Computed values

r2SCAN predicts that In3 N5 Y2 (Cmcm) has a volume of 15.7 Å³/atom.
r²SCAN+D3 predicts that Cl3 H2 P1 (P1) has a volume of 21.6 Å³/atom.
r²SCAN+U gives Al1 Mo2 O6 V1 (R32) a volume of 10.6 Å³/atom.
r2SCAN gives Cl10 O43 W16 (P2) a volume of 21.5 Å³/atom.
r2SCAN predicts that thulium(III) sulfide (Tm₂S₃) (R3̄c) has a volume of 24.1 Å³/atom. In the lab, Tm2S3 (R-3c) shows a volume of 24.11 Å³/atom (diffraction).
r2SCAN gives Cr4 Cs3 O12 (R3) a volume of 19.8 Å³/atom.
r2SCAN gives LuCo2 (P63/mmc) a volume of 14.8 Å³/atom. In experiments on LuCo2 (Fd-3m), the volume is 15.06 Å³/atom (diffraction).
PBE gives Cl6 Ta1 Tl1 (P312) a volume of 42.1 Å³/atom.
r2SCAN gives Ag3 Rb1 Te2 (C2/m) a volume of 29.0 Å³/atom. When Ag3 Rb1 Te2 (C2/m) is measured, the volume is 28.47 Å³/atom (diffraction).
r²SCANh gives Al1 Mg3 N3 (R3m) a volume of 11.7 Å³/atom.
r2SCAN gives Gd2Rh2Pd2P3 (I-4m2) a volume of 17.3 Å³/atom.
r2SCAN predicts that Mn4GeSe2 (I4/mmm) has a volume of 21.7 Å³/atom.
r2SCAN predicts that Nd2NiRuO6 (P21/c) has a volume of 12.0 Å³/atom.
r²SCAN+U gives F5 Fe4 O3 (Cmcm) a volume of 11.3 Å³/atom.
r2SCAN gives Na2Pd2Sn (R-3m) a volume of 20.4 Å³/atom.
r2SCAN predicts that potassium hexachloroniobate(IV) (K₂NbCl₆) (P2₁/c) has a volume of 28.4 Å³/atom.
r2SCAN gives Ba1 Cu1 La1 O5 Tl1 (P4/nmm) a volume of 14.7 Å³/atom.
r2SCAN predicts that As2 K1 Mn2 (I4/mmm) has a volume of 22.7 Å³/atom.
PBE gives ErPdAl2 (Cmcm) a volume of 18.8 Å³/atom.
r²SCAN+U predicts that Cr5 Lu7 O18 (P2₁/c) has a volume of 11.1 Å³/atom.
r2SCAN gives Zr5Ta3N4 (P4mm) a volume of 14.6 Å³/atom.
HSEsol gives As1 Be2 Na2 P1 (P6̄m2) a volume of 17.6 Å³/atom.
r2SCAN gives Cs1 O3 Pa1 (Pm3̄m) a volume of 17.4 Å³/atom.
r²SCAN+rVV10 predicts that RbSr2InBr6 (P21/m) has a volume of 35.3 Å³/atom.
PBE gives Ba2 F6 Yb1 (P3̄m1) a volume of 17.3 Å³/atom.
r²SCAN+U predicts that F15 Tc2 V3 (Cc) has a volume of 13.1 Å³/atom.
PBE gives B1 Be4 Rh1 (R3m) a volume of 8.2 Å³/atom.
r²SCAN+U predicts that Ca2Fe2O5 (Pbam) has a volume of 11.9 Å³/atom. In the lab, Ca2Fe2O5 (Pnma) shows a volume of 12.38 Å³/atom (diffraction).
r2SCAN predicts that Cd1 F6 Pb2 (P3̄m1) has a volume of 15.9 Å³/atom.
r2SCAN predicts that Cs3 F4 O5 V2 (P1) has a volume of 20.9 Å³/atom.
r²SCAN+U gives Fe3 O6 Sb1 (P1) a volume of 11.1 Å³/atom.
r²SCAN+rVV10 predicts that B1 C8 N1 (Pc) has a volume of 8.8 Å³/atom.